Calculated properties

Compound	Symmetry	Case	measured	Theory	Remark	Result
fluorite-type CoSi2	-	-	volume = 12.87 Å³/atom (diffraction)	PET-MAD-S 1.6 (machine-learned potential)	-	volume 12.5 Å³ per atom
rock-salt TaC	#225	-	volume = 11.04 Å³/atom (diffraction)	PBEsol	-	volume 11.0 Å³ per atom
LiRbO	#129	-	-	PBEsol	doubtful	hole mass (harmonic mean over directions) 1.184 m_e; longitudinal speed of sound in a polycrystal 2.793 km/s; transverse speed of sound in a polycrystal 1.826 km/s; elastic Debye temperature 235.4 K
ordered Sc0.5In0.5N	#129	superlattice period 2 + 2	-	PBEsol	-	formation energy -0.92 eV per atom
AlB2-type MoB2	-	-	-	PET-MAD-S 1.6 (machine-learned potential)	-	lowest optical phonon at the zone centre (negative if imaginary) 312.8 cm⁻¹
LiTlSe2	I-42d	-	-	PBEsol	-	volume 26.8 Å³ per atom
ordered GaP0.5Sb0.5	#156	-	-	PBEsol	-	bulk modulus 63 GPa
MoNb2CN2	#156	-	-	PBEsol	without LO-TO splitting	highest zone-center phonon 698 cm⁻¹
KLaS2	R-3m	+1.5% biaxial strain in the (0001) plane	-	PBEsol	-	strain normal to the (0001) plane -1.253 %
NbN	P-62m	-	NbN (Fm-3m): volume = 10.50 Å³/atom (diffraction)	r2SCAN	-	volume 11.5 Å³ per atom
MgGeO2	#166	-	-	PBEsol	-	elastic Debye temperature 543.3 K
LiBSiO4	#82	under 15 GPa pressure	LiBSiO4 (I-4) at ambient pressure: volume = 9.29 Å³/atom (diffraction)	PET-OMat-S (machine-learned potential)	-	volume 8.6 Å³ per atom
Mo2WRu	#225	-	-	PBEsol	-	density of states within about 0.2 eV of the Fermi level 1.246 states/eV per atom; mean Fermi velocity 3.996 10⁵ m/s; shear modulus (Hill average) 94.53 GPa; Young's modulus (Hill average) 256.3 GPa; elastic constant C11 389.1 GPa; elastic constant C12 249.9 GPa
Sn3Ag	#139	-	-	AM05	-	density of states within about 0.2 eV of the Fermi level 0.459 states/eV per atom; mean Fermi velocity 10.23 10⁵ m/s
Zn2BeS3	#156	-	-	PBEsol	-	formation energy -0.87 eV per atom
B1 LiCl	-	under 2 GPa pressure	-	r2SCAN	-	hole mass (harmonic mean over directions) 1.106 m_e
rhombohedral Ni3Se2	R32	-	-	PBEsol	-	elastic constant C33 204.2 GPa; elastic constant C44 52.17 GPa; Poisson's ratio (Hill average) 0.312; longitudinal speed of sound in a polycrystal 5.066 km/s; transverse speed of sound in a polycrystal 2.646 km/s; elastic Debye temperature 361.1 K
fcc Pt	-	under 2.5 GPa pressure	Pt (Fm-3m) at ambient pressure: volume = 15.09 Å³/atom (diffraction)	EAM (force field)	-	volume 14.9 Å³ per atom
rock-salt PbSe	#225	ε_biax = +0.75% in the (001) plane	unstrained PbSe (Fm-3m): volume = 28.71 Å³/atom (diffraction)	r2SCAN	-	volume 29.8 Å³ per atom
rock-salt SrTe	Fm-3m	-	bulk modulus = 39.5 GPa (powder)	PBEsol	-	bulk modulus 36 GPa
ZnO	#216	ε_biax = +1.5% in the (001) plane	unstrained ZnO (zinc blende, F-43m): band gap = 3.27 eV	GW (G₀W₀@PBE)	-	theoretical smallest direct gap 1.725 eV
wurtzite AlN	P63mc	-	band gap = 6.2 eV (2H, direct)	PBEsol+D3(BJ)	-	theoretical band gap 4.20 eV
TaMoC2	#164	-	-	PET-OMat-S (machine-learned potential)	-	shear modulus (Hill average) 169.7 GPa; Young's modulus (Hill average) 427.2 GPa; elastic constant C11 469.8 GPa; elastic constant C12 119.7 GPa; elastic constant C13 241.2 GPa; elastic constant C33 582.6 GPa
zinc-blende CdTe	#216	under 2 GPa pressure	CdTe (F-43m) at ambient pressure: electron mass = 0.095 m_e	PBE	-	electron effective mass 0.06 electron masses
B1 BaS	-	-	smallest direct gap = 3.94 eV (NaCl type, single crystal, 2 K, direct gap at X point)	r²SCANh	-	theoretical smallest direct gap 3.220 eV
B2NP	#26	-	-	WC	-	theoretical smallest direct gap 0.870 eV
wurtzite CdS	#186	-	band gap = 2.42 eV (bulk)	GW (G₀W₀@PBE)	-	theoretical smallest direct gap 2.040 eV
AlTi2N MAX phase	-	ε_biax = -2.4% in the (0001) plane	-	PBEsol	-	density of states within about 0.2 eV of the Fermi level 0.442 states/eV per atom; energy relative to the unstrained cell 16.99 meV/atom; mean in-plane stress, positive in tension -9.273 GPa
ordered Hg0.5Zn0.5S0.5Se0.5	#160	-	-	PBEsol	-	volume 23.7 Å³ per atom
ordered LiMg0.75Zn0.25As	#215	-	-	PBEsol	-	formation energy -0.67 eV per atom
WC-type ZrTe	-	-	volume = 23.68 Å³/atom (diffraction)	PET-OMAD-S (machine-learned potential)	-	volume 23.4 Å³ per atom
rhombohedral LaAlO3	R-3c	at 9 GPa	LaAlO3 (R-3c) at ambient pressure: volume = 10.85 Å³/atom (diffraction)	SCAN	-	volume 10.4 Å³ per atom